crystal & space group & system & theory & atomic volume [Å³ per atom] & observed \\
\hline
Cs2SnBr3Cl3 & R-3m & 2 + 2 superlattice & GGA-PBEsol & 33.2 & - \\
B2 Fe1 Ni1 & P2$_{1}$/m & periodic 2/2 multilayer & GGA-PBEsol & 7.7 & - \\
C1 N1 Nb1 Ta1 & P$\bar{6}$m2 & periodic 4/4 multilayer & GGA-PBEsol & 11.0 & - \\
Ag2 Co1 Sn1 & Pm & - & GGA-PBEsol & 16.4 & - \\
Cu1 Fe2 Ni4 Pt1 & P2/m & periodic 2/2 multilayer & SevenNet-0 (machine-learned potential) & 11.8 & - \\
Al1 As1 In1 P1 & Pm & - & GGA-PBE & 24.9 & - \\
Nb2GaC MAX phase & P63/mmc & - & PET-OMat-S (machine-learned potential) & 14.8 & - \\
Cd2SeTe & P3m1 & - & GGA-PBE & 33.0 & - \\
S1 Se1 Ti1 & P$\bar{3}$m1 & periodic 2/2 multilayer & PBE+D3(BJ) & 19.1 & - \\
Mo1 Re1 Se8 W2 & P$\bar{6}$m2 & periodic 1/1 multilayer & PBE+D3(BJ) & 19.6 & - \\
Ni2 Pd2 S1 Se1 Te2 & P3m1 & periodic 1/1 multilayer & GGA-PBEsol & 17.8 & - \\
2H-WSe$_{2}$ & - & - & PET-OMat-S+D3(BJ) (machine-learned potential) & 20.0 & volume = 20.26 Å³/atom (diffraction) \\
Zn2PI & R3m & - & SevenNet-l3i5 (machine-learned potential) & 26.4 & - \\
Cd3ZnS2Te2 & Pm & - & GGA-PBE & 29.3 & - \\
SiGeO4 & F-43m & 1 + 1 superlattice & MACE-MPA-0 (machine-learned potential) & 19.2 & - \\
Co & Fm$\bar{3}$m & - & PET-OMat-S (machine-learned potential) & 10.9 & volume = 11.17 Å³/atom (diffraction) \\
Ga1 La1 Pd2 Sb1 & Pma2 & periodic 2/2 multilayer & GGA-PBE & 21.6 & - \\
Co1 Cu1 Ni1 & Imm2 & - & GGA-PBEsol & 10.7 & - \\
As1 Mn2 P1 & Pmc2$_{1}$ & periodic 1/1 multilayer & GGA-PBEsol & 12.6 & - \\
Co8 Pd1 Ru1 & P2/m & periodic 1/1 multilayer & GGA-PBEsol & 11.2 & - \\
PdPtGeSi & Pc & 2 + 2 superlattice & MACE-MPA-0 (machine-learned potential) & 15.8 & - \\
Pd & Fm-3m & - & PET-OMAD-S (machine-learned potential) & 14.5 & volume = 14.75 Å³/atom (diffraction) \\
V & Im-3m & - & GGA-PBE & 13.5 & volume = 13.86 Å³/atom (diffraction) \\
Fe2 N1 Rh2 & P4/mmm & - & GGA-PBE & 12.0 & - \\
Ge4 Nb1 Ti2 Zr1 & P2/m & periodic 2/2 multilayer & GGA-PBEsol & 16.7 & - \\
Bi1 Ni2 Sn1 & P$\bar{6}$m2 & periodic 1/1 multilayer & MACE-MPA-0 (machine-learned potential) & 18.8 & - \\
Cr1 N4 V1 W2 & Pmm2 & periodic 2/2 multilayer & GGA-PBE & 9.4 & - \\
N2 Ti1 Zr1 & P$\bar{6}$m2 & periodic 1/1 multilayer & RPBE & 11.0 & - \\
Ba1 Mo2 O6 Sr1 & P4/mmm & - & PET-OMat-S (machine-learned potential) & 13.8 & - \\
MoGeSi & I4mm & - & LDA & 13.9 & - \\
Co1 Cu1 & P4/mmm & periodic 3/3 multilayer & PET-OMat-S (machine-learned potential) & 11.3 & - \\
C2 Hf3 N2 Zr3 & R32 & periodic 1/1 multilayer & MACE-MPA-0 (machine-learned potential) & 14.7 & - \\